DFT results

Formula  Symmetry  Case  Theory  Calculated VBM–CBM gap [eV]  observed
Cd2ZnSeTe2  I-4m2  +2.4% shear strain between [001] and [100]  HSE06 hybrid DFT  1.5  -
Ta2MoN3  R32  -  AM05  0.0  -
pyrite-type MgO2  -  -1.5% uniaxial strain along [001]  DD-r²SCANH  9.0  MgO2 (Pa-3): optical gap 4.41 eV (nanostructure, UV-Vis absorption)
CdLuNO  Pmma  on the lattice of MgLuNO  HSE06 hybrid DFT  1.7  -